Calculated properties

We ran r2SCAN on the titanium tantalum nickel carbide Ti₂Ta₂Ni₂C (space group No. 119) and found that its compression modulus is 212 GPa.

We ran r2SCAN on CCu₂N₂ (space group No. 139) and found that its heat of formation is 0.38 eV/atom.

We ran HSE06 on the silver zinc gallium telluride AgZnGaTe₃ (space group No. 20) and found that its theoretical electronic band gap is 1.46 eV.

We ran r2SCAN+rVV10 on the (101̄1) surface of BaAl₅ intermetallic (space group No. 191) and found that its electron work function is 3.88 eV.

When the (010) surface of Ag2SiTe3 (space group Imm2) is calculated with r2SCAN+rVV10, the electron work function is 4.79 eV.

When the hafnium titanium nitride Hf₁₂TiN₇ (space group No. 148) is calculated with PBEsol, the shear modulus is 75 GPa and the tensile modulus is 199 GPa.

We ran r2SCAN on FeGa₂Al₆ intermetallic (space group No. 139) and found that its heat of formation is 0.01 eV/atom.

When the (131) surface of Mn₅Ir intermetallic (space group No. 65) is calculated with RPBE, the RPBE adsorption energy of H is -0.51 eV, the CO adsorption energy (RPBE) is -1.475 eV and the E_ads(H) − E_ads(CO) (RPBE) is 0.96 eV.

When Pu₂Rh₂Bi intermetallic (space group No. 127) is calculated with r2SCAN+rVV10 (remark: the magnetic order is undecided), the net magnetic moment μ is 0.00 μ_B/atom.

When the titanium iridium silicide TiIrSi (space group No. 62) (pH: 1) is calculated with a Pourbaix diagram (r2SCAN, with tabulated energies of ions and oxides), the Pourbaix decomposition energy at pH 1 and 0.3 V is 2.53 eV/atom, the proportion of atoms other than O and H forming aqueous or gaseous species at 0.3 V and pH 1 is 67 % and the PBR based on oxygen-containing solid products (pH 1, 0.3 V) is 0.0.

When Cr on Sn's site in MgZnSn2As4 (space group I-4) is calculated with the study of a defect (r2SCAN+rVV10, along one configuration coordinate), the defect emission linewidth (FWHM) at T = 300 K is 0.22 eV and the defect Huang-Rhys factor S is 8.4.

When the neodymium hafnium oxide Nd₂Hf₂O₇ (space group No. 227) is calculated with r2SCAN, the heat of formation is -3.83 eV/atom.